Simulation summary

BEEF-vdW predicts that tetragonal nickel phosphide Ni₃P in I4̄, No. 82 has a unit-cell parameter a of 8.999 Å and a c of 4.403 Å. When Ni3P (I-4) is measured, a = 8.954, c = 4.386 Å (tI32).
B3LYP gives orthorhombic C1 Cu1 N1 S1 in Pbca, No. 61 a unit-cell parameter a of 6.914 Å, a unit cell dimension b of 11.099 Å and a c of 7.494 Å. Measurements on it find a = 6.662, b = 10.994, c = 7.224 Å (diffraction, on the paper's own axes).
revTPSS gives tetragonal ScAg₂ intermetallic in I4/mmm, No. 139 a unit-cell parameter a of 3.500 Å and a c of 8.875 Å. When it is measured, a = 3.519, c = 8.992 Å (MoSi2 type).
BLYP gives RbFeMo2O8 in P-3m1 a unit-cell parameter a of 5.800 Å and a c of 8.036 Å. In the lab, it shows a = 5.69, c = 7.48 Å.
GGA-PBEsol predicts that D022 TaAl₃ in I4/mmm, No. 139 has a unit-cell parameter a of 3.829 Å and a c of 8.502 Å. Measurements on TaAl3 (I4/mmm) find a = 3.839, c = 8.535 Å (D022).
BEEF-vdW predicts that tetragonal lanthanum silver antimonide LaAgSb₂ in P4/nmm, No. 129 has a unit-cell parameter a of 4.476 Å and a c of 10.976 Å. In experiments on it, a = 4.391, c = 10.848 Å (tetragonal ZrCuSi2-type, powder XRD).
vdW-DF2 gives orthorhombic Bi1 P1 S4 in Ibca, No. 73 a unit-cell parameter a of 11.568 Å, a unit cell dimension b of 10.915 Å and a c of 20.487 Å. When it is measured, a = 10.601, b = 11.112, c = 19.661 Å (diffraction, on the paper's own axes).
optB86b-vdW gives monoclinic WO₂ a unit-cell parameter a of 5.582 Å, a unit cell dimension b of 4.925 Å, a c of 5.679 Å and an angle β between lattice vectors a and c of 120.65 deg. When it is measured, a = 4.86, c = 2.77 Å (distorted rutile, rutile-type tetragonal cell of distorted structure, on the paper's own axes).
vdW-DF2 predicts that rhombohedral sodium indium selenide NaInSe₂ in R3̄m, No. 166 has a unit-cell parameter a of 4.163 Å and a c of 21.322 Å. As measured, it has a = 3.972, c = 20.89 Å (CsCl2I type).
r²SCAN+rVV10 predicts that Zr₂InC MAX phase has a unit-cell parameter a of 3.354 Å and a c of 14.975 Å. In experiments on Zr2InC (P63/mmc), a = 3.34, c = 14.91 Å (MAX phase).
PBE0 predicts that Zr2Co in I4/mcm has a unit-cell parameter a of 6.350 Å and a c of 5.772 Å. Experimentally, it has a = 6.358, c = 5.5 Å (293 K, neutron powder diffraction).
vdW-DF2 gives half-Heusler GdPdBi a unit-cell parameter a of 6.998 Å. Experiment gives it a = 6.691 Å (300 K, powder X-ray diffraction).
revPBE+D3 gives Na2O2 in P-62m a unit-cell parameter a of 6.191 Å and a c of 4.442 Å. In experiments on it, a = 6.22, c = 4.47 Å.
vdW-DF3-opt2 predicts that B2 CuZn has a unit-cell parameter a of 2.939 Å. Experiment gives it a = 2.94 Å (β-brass, CsCl type, 298 K).
vdW-DF3-opt2 predicts that zinc blende BSb has a unit-cell parameter a of 5.251 Å.
revPBE gives NaCl-type TmAs a unit-cell parameter a of 5.779 Å. In experiments on TmAs (Fm-3m), a = 5.711 Å (NaCl type).